r2SCAN predicts that ScAl [I-4] (remark: the magnetic order is undecided) has a largest atomic moment of 0.65 μB, a magnetisation of 0.03 T and a size of the spin polarisation at Fermi level of 7 %.
r2SCAN+rVV10 gives LiW3Si6 [P4/nmm] (remark: the magnetic order is undecided) a largest atomic moment of 0.26 μB, a magnetisation of 0.00 T, a size of the spin polarisation at Fermi level of 0.00 % and a lead of parallel spins over the best other order of -3 meV per magnetic atom.
r2SCAN gives Ti4AlSb2 [I4/mcm] (remark: the magnetic order is undecided) a largest atomic moment of 0.71 μB, a magnetisation of 0.32 T, a size of the spin polarisation at Fermi level of 24 % and a lead of parallel spins over the best other order of 3 meV per magnetic atom.
When Fe3Sn2 (R-3m) is measured, the ordered moment is 2.02 μB (rhombohedral, for Fe, 4.2 K) and the net moment is 1.26 μB/atom (roughly, at 5 K, by magnetometry, on a single crystal). r2SCAN gives kagome Fe3Sn2 [R-3m] a largest atomic moment of 2.64 μB, a magnetisation of 1.04 T, a size of the spin polarisation at Fermi level of 23 % and a lead of parallel spins over the best other order of 10 meV per magnetic atom.
r2SCAN gives CsNi12CuZn9As2 [P4/mmm] (remark: the magnetic order is undecided) a largest atomic moment of 0.14 μB, a magnetisation of 0.02 T, a size of the spin polarisation at Fermi level of 9 % and a lead of parallel spins over the best other order of -0.2 meV per magnetic atom.
r2SCAN predicts that Co2NiSb3 [P63/mcm] (remark: the magnetic order is undecided) has a largest atomic moment of 0.32 μB, a magnetisation of 0.00 T, a size of the spin polarisation at Fermi level of 0.00 % and a lead of parallel spins over the best other order of -2 meV per magnetic atom.
r2SCAN predicts that CrMn [Pm-3m] has a largest atomic moment of 3.72 μB, a magnetisation of 0.30 T and a size of the spin polarisation at Fermi level of 2 %.
r2SCAN predicts that KNb2O4 [Pmmn] (remark: the magnetic order is undecided) has a largest atomic moment of 0.09 μB, a magnetisation of 0.03 T and a size of the spin polarisation at Fermi level of 27 %.
r2SCAN gives Lu2Co2O7 [Fd-3m] a largest atomic moment of 0.93 μB, a magnetisation of 0.00 T and a lead of parallel spins over the best other order of -7 meV per magnetic atom.
r2SCAN+rVV10 predicts that CsTbMnS3 [Cmcm] (remark: 4f moments left out) has a largest atomic moment of 4.00 μB, a magnetisation of 0.00 T and a lead of parallel spins over the best other order of -85 meV per magnetic atom.
r2SCAN predicts that Gd2VO2Se2 [R-3m] has a largest atomic moment of 6.86 μB, a magnetisation of 0.00 T and a lead of parallel spins over the best other order of -33 meV per magnetic atom.
HSE06 predicts that PbMn15S16 [R-3m] has a largest atomic moment of 4.46 μB, a magnetisation of 0.10 T and a lead of parallel spins over the best other order of -59.5 meV per magnetic atom.
r2SCAN predicts that Co3Ni [P4/nmm] has a largest atomic moment of 2.00 μB, a magnetisation of 1.70 T, a size of the spin polarisation at Fermi level of 66 % and a lead of parallel spins over the best other order of 16 meV per magnetic atom.
r2SCAN+U gives FeInV2O8 [Pnnm] (remark: the magnetic order is undecided) a largest atomic moment of 4.04 μB, a magnetisation of 0.38 T and a lead of parallel spins over the best other order of -1 meV per magnetic atom.
r2SCAN+U predicts that Sr6ZnFe2WO14 [C2] (remark: the magnetic order is undecided) has a largest atomic moment of 3.70 μB, a magnetisation of 0.30 T and a lead of parallel spins over the best other order of 0.0 meV per magnetic atom.
r2SCAN+U predicts that VSiO3 [R-3] has a largest atomic moment of 2.13 μB, a magnetisation of 0.00 T and a lead of parallel spins over the best other order of -340 meV per magnetic atom.